[LDA] W2Nb2S7Se (P3m1), +3.6% shear, axes [1-100] and [0001]: DOS within ~0.4 eV of EF = 0.378 states/eV per atom
[SevenNet-l3i5 (machine-learned potential)] Al2PtCo2IrMn2 (Imma): mean atomic volume = 13 Å^3/atom
[DD-PBE0] CdHgZn2S4 (I-42m), +2% uniaxial strain along [001]: theoretical bandgap = 1.8 eV
[ωB97X] CuAl3P2Se2 (P-4m2): theoretical bandgap = 6.6 eV
[PET-OMat-S (machine-learned potential)] InFeY3S7 (P63): enthalpy of formation = -1.4 eV atom⁻¹
[PET-OMAD-S (machine-learned potential)] ZnMgSr4Sb4 (Cm), biaxial ε∥ = +1.5%, (001) plane: strain energy Es = 2.616 meV per atom, ⟨σ∥⟩ (tension positive) = 0.886 GPa
[LDA+SOC] L12 Co3Nb (Pm-3m), +1.6% uniaxial deformation along [001]: DOS within ~0.2 eV of EF = 1.089 states/eV per atom, ⟨vF⟩ = 2.486 10⁵ m/s
[PBEsol] DyPo (R-3m): mean atomic volume = 32 Å^3/atom [experimental value: DyPo (Fm-3m): volume = 29.99 Å³/atom (diffraction)]
[SevenNet-0 (machine-learned potential)] MgCa2BaSi2O8 (P-3m1): enthalpy of formation = -3.0 eV atom⁻¹
[HSE06] Fe3B (Pnma), biaxial ε∥ = +1%, (010) plane: DOS within ~0.4 eV of EF = 0.265 states/eV per atom, spin polarisation near the Fermi level = -25.85 %, largest local spin magnetic moment μ_spin = 2.947 Bohr magnetons
[r²SCAN] Ag4Pd7 (C2/m): mean bond length between the Pd site and its 12 nearest neighbours = 2.804 angstrom
[LDA] ZnSe (P42/mnm), biaxial ε∥ = -1.5%, (100) plane: CBM effective mass = 0.10 m_e [experimental value: unstrained ZnSe (zincblende, F-43m): electron mass = 0.14 m_e (300 K)]
[LDA] InAlTeSe2 (Cm) (remark: doubtful: the gap is so narrow that the bands may be inverted): CBM effective mass = 0.10 m_e
[PBEsol] CrV2WN4 (P-6m2): mean atomic volume = 9 Å^3/atom
[PBEsol+SOC] CuMoFe2Pt4 (P4/mmm), +1.5% biaxial strain in the (001) plane: magnetic moment per atom = 0.8 μB/atom
[r²SCAN] Sn4H8N2S2 (C2/c), biaxial ε∥ = -2%, (001) plane: CBM effective mass = 0.69 m_e